Computed values

crystal & symmetry & system & theory & calculated direct band gap [eV] & measured \\
\hline
NiAs-type MgTe & - & 3 GPa & r²SCAN0 & 4.093 & MgTe (F-43m) at ambient pressure: band gap 3.6 eV \\
HfSi$_{3}$O$_{8}$ & C2/m & - & GLLB-SC & 6.625 & - \\
WMoS4 & - & sheet, -0.75% biaxial strain in its plane & hybrid DFT (HSE06) & 2.328 & - \\
InGaSSe & P-6m2 & - & PBE+D3(BJ) & 0.619 & - \\
SnSi$_{9}$ & I-4m2 & cell parameters taken from GeSi$_{9}$ & hybrid DFT (HSE06) & 0.709 & - \\
LaCu$_{2}$InO$_{4}$ & C2/m & +2% biaxial strain parallel to (001) & HSE03 & 1.967 & - \\
Zr$_{2}$TiGeO$_{8}$ & Cm & +2% biaxial strain parallel to (100) & PBE0 & 5.807 & - \\
HfZrS$_{4}$ & P-3m1 & 2 GPa & GW (G0W0 from PBE) & 2.204 & - \\
In$_{2}$AlP$_{3}$ & P3m1 & cell parameters taken from In$_{2}$AlAs$_{3}$ & DFT (r2SCAN) & 1.048 & - \\
KNaBeF$_{4}$ & P6$_{3}$ & - & HSE06@PBE & 8.540 & - \\
Zn$_{3}$HgSe$_{4}$ & Pm & -1.5% biaxial strain parallel to (010) & HSE06@PBE & 1.613 & - \\
Ta$_{3}$NbO$_{10}$ & Pm & - & hybrid DFT (HSE06) & 4.361 & - \\
Ti$_{2}$N$_{2}$O & Cc & (001) in-plane biaxial strain of -3.6%, no out-of-plane cell relaxation & DFT (LDA) & 1.426 & - \\
HfZrTiSiO$_{8}$ & P2 & +2% biaxial strain parallel to (100) & hybrid DFT (HSE06) & 4.228 & - \\
InGa$_{2}$Al$_{3}$Sb$_{6}$ & P31m & -1.2% axial strain in the [0001] direction & DFT-PBE & 0.256 & - \\
InNbO$_{4}$ & Cmmm & - & HSEsol & 3.499 & - \\